Crystal & Symmetry & Theory & Remark & Result & observed \\
\hline
orthorhombic TlPbBi intermetallic & Cmc2_1, #36 & r2SCAN meta-GGA & - & B_0 30 GPa & - \\
VSi2 on an InAlAs2(110) substrate & - & r2SCAN meta-GGA & - & interface energy 1.77 J/m^2 & - \\
tetragonal Ba2TiSi2O8(100) with an orthorhombic SrCO3(100) overlayer & - & r²SCAN+rVV10 & - & separation work 1.09 J/m^2; minimum distance across the interface d_min 2.14 angstrom; interface dipole 0.433 eV & - \\
orthorhombic silicon monoselenide & Cmc2_1, #36 & HSE06 hybrid DFT & - & calculated band gap 1.02 eV & - \\
bcc W(100) with a fcc Th(100) overlayer & - & r²SCAN+rVV10 & - & separation work 4.31 J/m^2; minimum distance across the interface d_min 2.85 angstrom; Φ(Th) − Φ(W) -0.786 eV & - \\
tetragonal BPO4(100) with a tetragonal NbAs(101) overlayer & - & r²SCAN+rVV10 & - & minimum distance across the interface d_min 2.16 angstrom; interface dipole -0.710 eV & - \\
P63/mmc Mg(10-10) on Fm-3m NdTe(100) & - & r²SCAN+rVV10 & - & separation work 0.818 J/m^2; minimum distance across the interface d_min 3.24 angstrom; Φ(Mg) − Φ(NdTe) 0.626 eV & - \\
R-3m SrCN2(01-12) on Fd-3m Si(110), fit 2 & - & r²SCAN+rVV10 & - & separation work 0.990 J/m^2; minimum distance across the interface d_min 1.87 angstrom; interface dipole -3.39 eV & - \\
rhombohedral NaYS2(0001)/tetragonal Ba4As2O(001) heterojunction, fit 2 & - & r²SCAN+rVV10 with HSE06 band edges & - & E_v(NaYS2) - E_v(Ba4As2O) -2.59 eV; E_c(NaYS2) - E_c(Ba4As2O) -0.542 eV & - \\
orthorhombic Ba2ZnAs2(010)/tetragonal ZrO2(101) heterojunction & - & r²SCAN+rVV10 with HSE06 band edges & - & E_v(Ba2ZnAs2) - E_v(ZrO2) 3.59 eV; E_c(Ba2ZnAs2) - E_c(ZrO2) -0.981 eV & - \\
trigonal La2O3(0001) with a tetragonal CuInS2(101) overlayer & - & r²SCAN+rVV10 & - & separation work 0.780 J/m^2; minimum distance across the interface d_min 2.04 angstrom; interface dipole 1.42 eV & - \\
trigonal HfS2(0001) with a B2 YAg(110) overlayer & - & r²SCAN+rVV10 & this method failed a lab check: work of separation & separation work 1.55 J/m^2 & - \\
Cr on a ZnTe(001) substrate & - & r²SCAN with HSE06 band edges & this method failed a lab check: a barrier's change between two contacts on one III–V crystal; this method failed a lab check: a barrier's change between two nitrides or other such compounds on Si or Ge & Schottky barrier height for electrons 1.47 eV; Schottky barrier height for holes 0.494 eV & - \\
hexagonal hafnium silicide Hf5Si3 & P6_3/mcm, #193 & r2SCAN meta-GGA & - & r2SCAN work of adhesion to Cu(111) 2.99 J/m^2 & - \\
tetragonal CaO2(001) with an orthorhombic Y4C5(110) overlayer & - & r²SCAN+rVV10 with HSE06 band edges & this method failed a lab check: a barrier's change between two metals on one substrate & Schottky barrier height for electrons 3.06 eV; Schottky barrier height for holes 2.05 eV & - \\
fcc Al(111) with a B2 PrMg(111) overlayer, fit 4 & - & r²SCAN+rVV10 & - & separation work 1.99 J/m^2; minimum distance across the interface d_min 2.76 angstrom; Φ(PrMg) − Φ(Al) -1.52 eV & - \\
cubic Ge(110)/cubic BaZrO3(100) heterojunction, fit 4 & - & r²SCAN+rVV10 with HSE06 band edges & - & E_v(Ge) - E_v(BaZrO3) 2.79 eV; E_c(Ge) - E_c(BaZrO3) -1.22 eV & - \\
orthorhombic MgTi2O5(001)/hexagonal BaAgSb(10-10) heterojunction & - & r²SCAN+rVV10 with HSE06 band edges & - & E_v(MgTi2O5) - E_v(BaAgSb) -3.44 eV; E_c(MgTi2O5) - E_c(BaAgSb) 0.653 eV & - \\
inverse perovskite Sc3InN & - & r2SCAN meta-GGA & - & mean atomic volume 17.7 Å3/atom & volume 17.60 Å³/atom (diffraction) \\
In0.375Ga0.625P/GaAs0.75P0.25 on GaAs(001) & - & HSE06 + SOC & - & E_c(GaAs0.75P0.25) - E_c(In0.375Ga0.625P) -0.0880 eV; E_v(In0.375Ga0.625P) - E_v(GaAs0.75P0.25) -0.357 eV; calculated band gap E_g of In0.375Ga0.625P 1.95 eV; calculated band gap E_g of GaAs0.75P0.25 1.51 eV & - \\
tetragonal CuGaTe2(110)/cubic InAs(110) heterojunction & - & r²SCAN+rVV10 with HSE06 band edges & - & E_v(CuGaTe2) - E_v(InAs) 0.215 eV; E_c(CuGaTe2) - E_c(InAs) 1.12 eV & - \\
trigonal CaCd2P2(0001) with a cubic BaMoO3(111) overlayer & - & r²SCAN+rVV10 & - & minimum distance across the interface d_min 2.44 angstrom; interface dipole 0.775 eV & - \\
cubic NaCl(100) with a fcc Ag(100) overlayer & - & r²SCAN+rVV10 with HSE06 band edges & this method failed a lab check: a barrier's change between two metals on one substrate & Schottky barrier height for electrons 2.41 eV; Schottky barrier height for holes 4.27 eV & Ag on NaCl: Schottky barrier for electrons 4.3 eV (single crystal, internal photoemission threshold) \\
P63/mcm Zr5Al3C(10-11) on F-43m SiC(110) & - & r²SCAN+rVV10 with HSE06 band edges & this method failed a lab check: a barrier's change between two metals on one substrate & Schottky barrier height for electrons 0.528 eV; Schottky barrier height for holes 1.70 eV & - \\